monoclinic WO3 [P21/c], -1% uniaxial strain along [010]; PBEsol; cell volume per atom: 14 Å³/atom; vs measured: unstrained WO3 (P21/c): volume = 13.24 Å³/atom (diffraction)